We ran revPBE on cubic spinel cadmium indate and found that its calculated smallest direct gap is 1.069 eV. We ran GGA-PBE on Al1 Ga1 N1 Sb1 [P3m1] and found that its density of states at the Fermi level is 0.398 states/eV per atom. When In2Al2AsSb3 [Imm2] (at 2 GPa) is calculated with GGA-PBEsol, the density of states within about 0.2 eV of the Fermi level is 0.476 states/eV per atom. We ran CHGNet 0.3.0 (machine-learned potential) on Al2 As1 P1 [P3m1] and found that its volume is 22.0 Å³ per atom. When InSb [P4/mmm] is calculated with GGA-PBEsol (remark: without LO-TO splitting), the highest zone-center phonon frequency is 144 cm⁻¹. In experiments on InSb (zinc blende, F-43m), the highest zone-centre phonon is 180 cm⁻¹ (Raman spectroscopy). When Li<sub>2</sub>CoCl<sub>4</sub> (lithium cobalt chloride) [Cmmm] (ε = +1.5% along [010], all other strain components zero) is calculated with LDA (VWN)+U, the largest spin moment on one atom is 2.640 μB. In the lab, Li2CoCl4 (Cmmm) shows an ordered moment of 2.19 μB (for Co, in a crystal that orders only below 7 K, at 3.5 K, by neutron diffraction, on a powder). We ran BLYP on Sc4AlN5 [R-3m] and found that its volume is 11.3 Å³ per atom. We ran GLLB-SC on Mo1 Se1 Te1 [P-6m2] (P-6m2 configuration, 0% heteroatomic pairs) and found that its calculated band gap is 0.65 eV. We ran PET-OMAD-S (machine-learned potential) on InAg<sub>4</sub>Cd<sub>2</sub>Sn intermetallic [R-3m] and found that its lowest optical phonon at the zone centre (negative if imaginary) is 31.51 cm⁻¹. When NaY<sub>2</sub>FeO<sub>6</sub> (sodium yttrium iron oxide) [R-3] (+1.5% [0001] uniaxial strain) is calculated with HSE, the largest spin moment on one atom is 2.702 μB. When antimony triiodide [P-31m] is calculated with PBE+D3(BJ), the volume is 40.5 Å³ per atom. In experiments on SbI3 (R-3), the volume is 42.20 Å³/atom (diffraction). We ran revTPSS on Ge1 Hf2 O8 Sn1 [Immm] and found that its calculated band gap is 2.07 eV. When In<sub>2</sub>GaAlP<sub>4</sub> (indium gallium aluminum phosphide) [P1] (P1 configuration, 58% heteroatomic pairs) is calculated with HSE (remark: doubtful: it includes the strain energy of another functional's geometry), the energy relative to the Cm order with 46% unlike pairs is -10.91 meV/atom. When Al1 B1 Ga1 N3 [Cm] is calculated with MACE-MPA-0+D3(BJ) (machine-learned potential) (remark: without LO-TO splitting), the highest zone-center phonon frequency is 1079 cm⁻¹. When β-tin nitride [P6<sub>3</sub>/m] is calculated with PET-OMat-S+D3(BJ) (machine-learned potential) (remark: without LO-TO splitting), the highest zone-center phonon frequency is 755 cm⁻¹. When C2 Hf1 Si1 [P6<sub>3</sub>mc] is calculated with GGA-PBEsol (remark: without LO-TO splitting), the highest zone-center phonon frequency is 835 cm⁻¹.